crystal  space group  system  method  remark  result  lab value
La2PTe  R3m  -  PBEsol  -  average DOS within approximately ±0.4 eV of the Fermi level 0.503 states/eV per atom  -
(001)-oriented Fe2Ni6Pd surface  C2/m  film 21.4 angstroms in thickness  MACE-MPA-0 (machine-learned potential)  -  surface energy σ 2.64 J m-2  -
Ti2Nb6GaB7  Cm  far pair  PBEsol  -  average DOS within approximately ±0.4 eV of the Fermi level 0.308 states/eV per atom; pairwise interaction energy ΔE_int (positive = repulsive) 0.042 eV  -
N4Nb2VZr  Pmm2  -  TPSS  doubtful: it includes the strain energy of another functional's geometry  E_form -1.19 eV/atom  -
ZrPt4Pd  Cmcm  -  r²SCAN  -  average DOS within approximately ±0.4 eV of the Fermi level 0.585 states/eV per atom  -
iron trigallide  P42/mnm  nitrogen at the gallium position (3-fold site), site fraction 1/24  HSE06  -  calculated largest energy gap near the Fermi level 0.578 eV; calculated energy gap between occupied and unoccupied states 0.578 eV  -
(010)-oriented Mg3SSe2 surface  Cc  film 12.4 angstroms in thickness  r²SCAN  -  surface energy σ 0.60 J m-2  -
sodium fluorotitanate  P-31m  -  HSE06  -  average volume per atom 13.1 Å³ per atom  Na2TiF6 (P-3m1): volume = 13.93 Å³/atom (diffraction)